DFT (PBEsol) run on Pt2PbO4 [P-1], Cu substituting for Pt (site 3 of 4), 1 in 8 finished: substitutional energy = 0.17 eV
DFT-LDA run on CaC2(001) surface [Cmcm], 7.1 Å film finished: density of states within about 0.2 eV of the Fermi energy = 0.276 states/eV per atom
DFT (PBE) run on GeSiCSn [P3m1] finished: a-axis lattice constant = 3.750 Å, c-axis length = 6.244 Å, D_calc = 5.054 g/cm3, mean nearest-neighbor separation = 2.120 Å, minimum distance between any two atoms = 1.920 Å
rev-vdW-DF2 run on VHfZrNbO8 [I-4] finished: net magnetization = 0.17 μ_B/atom
r2SCAN meta-GGA run on fcc Pd finished: cell volume per atom = 15.0 Å³/atom [observed: volume 14.75 Å³/atom (diffraction)]
PET-OMAD-S (machine-learned potential) run on zincblende GaP(110) surface [F-43m], 15.4 Å film finished: specific surface energy = 0.88 J/m2 [observed: surface energy 1.5 J/m² (single crystal, (110) face, indentation bend fracture)]
DFT-LDA run on Ge4S3Se5 [C2] (remark: doubtful: it includes the strain energy of another functional's geometry) finished: formation energy = -0.24 eV/atom
DFT (PBE) run on CdH2(111) surface [Fm-3m], 14.6 Å film finished: calculated E_gap = 0.00 eV
DFT (PBE) run on YScIn2N4(010) surface [C2/m], 5.0 Å film finished: mean nearest-neighbor separation = 2.234 Å, separation of the film's two opposite outermost atomic planes = 3.345 Å, minimum distance between any two atoms = 2.084 Å
r2SCAN meta-GGA run on Hf3ZrO8 [Amm2], hafnium-site niobium (site 1 of 2), 1 in 6 (remark: doubtful) finished: substitutional energy = 3.41 eV
DFT-LDA run on In2Al2BAs5(010) surface [Cm], 7.9 Å film finished: ionisation energy = 5.24 eV
DFT (PBE) run on BiInAsSb [R3m] finished: cell volume per atom = 28.7 Å³/atom